First-principles data

Q: What does HSE06@PBE give for β-SbO<sub>2</sub> in C2/c (+1.5% strain applied along the [100] axis)?
A: The calculated smallest direct gap is 3.322 eV.
Experiment gives unstrained SbO2 (Pna21) a band gap of 3.26 eV (powder, UV-vis absorption at room temperature).

Task: estimate the PBE0 result for cubic perovskite TiPbO<sub>3</sub>.
Answer: calculated smallest direct gap 3.468 eV

Task: estimate the GW (G0W0@PBE) result for Si<sub>2</sub>CO<sub>6</sub> in C2.
Answer: calculated smallest direct gap 9.584 eV

Q: What does PBE0@PBE give for Cd<sub>2</sub>SeS in P-4m2 (+2% uniaxial deformation along [100], cell otherwise fixed)?
A: The calculated smallest direct gap is 2.269 eV.

Task: estimate the HSE06@PBE result for Zn<sub>5</sub>MgO<sub>6</sub> in P3m1 (-1% biaxial strain parallel to (0001)).
Answer: calculated smallest direct gap 2.803 eV

Task: estimate the GW (G0W0@PBE) result for C40 CrSi<sub>2</sub> (under 1.5 GPa pressure).
Answer: calculated smallest direct gap 0.708 eV
When CrSi2 (P6222) at ambient pressure is measured, the smallest direct gap is 0.67 eV (optical absorption).

Q: What does PBE0 give for PdFeAs<sub>2</sub>Se<sub>2</sub> in P2<sub>1</sub> (under 10 GPa pressure)?
A: The calculated smallest direct gap is 2.081 eV.

Q: What does HSE06@PBE give for CdHgZn2Te4 in Cm (+1% uniaxial strain along [010])?
A: The calculated smallest direct gap is 1.034 eV.

Task: estimate the HSE06@PBE result for Al<sub>2</sub>NCl in Pmn2<sub>1</sub>.
Answer: calculated smallest direct gap 1.485 eV

Task: estimate the HSE06@PBE result for Ga2S2Se in Imm2 (+2.4% biaxial strain in the (100) plane, other dimensions held).
Answer: calculated smallest direct gap 1.432 eV

Task: estimate the RPBE result for Al<sub>3</sub>InO<sub>6</sub> in R3.
Answer: calculated smallest direct gap 3.677 eV

Task: estimate the HSE06@PBE result for SnSi<sub>3</sub>O<sub>8</sub> in C2/m (-2% biaxial strain parallel to (010)).
Answer: calculated smallest direct gap 5.732 eV

Task: estimate the DFT-r2SCAN result for TaAu<sub>3</sub>S<sub>2</sub>Te<sub>2</sub> in Cmm2.
Answer: calculated smallest direct gap 1.488 eV

Q: What does DFT-PBE give for AlBN<sub>2</sub> in P-4m2?
A: The calculated smallest direct gap is 3.080 eV.

Q: What does PBE0@PBE give for GeSiO4 in C2 (+0.8% biaxial strain in the (001) plane)?
A: The calculated smallest direct gap is 7.072 eV.

Task: estimate the GW (G0W0@PBEsol) result for 3C-GeC (-0.75% biaxial strain parallel to (110)).
Answer: calculated smallest direct gap 4.463 eV

Q: What does PW91 give for Ba3ZrHf2O9 in P4/mmm?
A: The calculated smallest direct gap is 3.541 eV.

Task: estimate the HSEsol result for Cd<sub>4</sub>SeTe<sub>3</sub> in P3m1.
Answer: calculated smallest direct gap 0.998 eV

Task: estimate the HSE06@PBE result for MgTa2O6 in P42/mnm (+3.6% uniaxial strain along [001]).
Answer: calculated smallest direct gap 4.848 eV
Experiment gives MgTa2O6 (P42/mnm) an optical gap of 4.28 eV (at an unstated temperature, from the absorption edge in transmission, on a single crystal).

Task: estimate the MS2 result for CuLi<sub>2</sub>TlO<sub>2</sub> in I4mm (remark: doubtful: the gap is so narrow that the bands may be crossed or inverted).
Answer: calculated smallest direct gap 0.852 eV

Task: estimate the DFT-r2SCAN result for ThLi<sub>2</sub>N<sub>2</sub> in P-3 (under 6 GPa pressure).
Answer: calculated smallest direct gap 2.730 eV

Task: estimate the PBE+D3 result for Ge<sub>5</sub>SiN<sub>8</sub> in F-43m.
Answer: calculated smallest direct gap 1.980 eV

Task: estimate the DFT-PBE result for cubic TiSrO<sub>3</sub> in Pm-3m (-0.5% biaxial strain parallel to (001)).
Answer: calculated smallest direct gap 2.177 eV
Experiment gives unstrained TiSrO3 (perovskite, Pm-3m) a smallest direct gap of 3.75 eV (ellipsometry).

Q: What does HSE06@PBE give for LuLa<sub>3</sub>O<sub>4</sub>Cl<sub>4</sub> in I4mm?
A: The calculated smallest direct gap is 6.557 eV.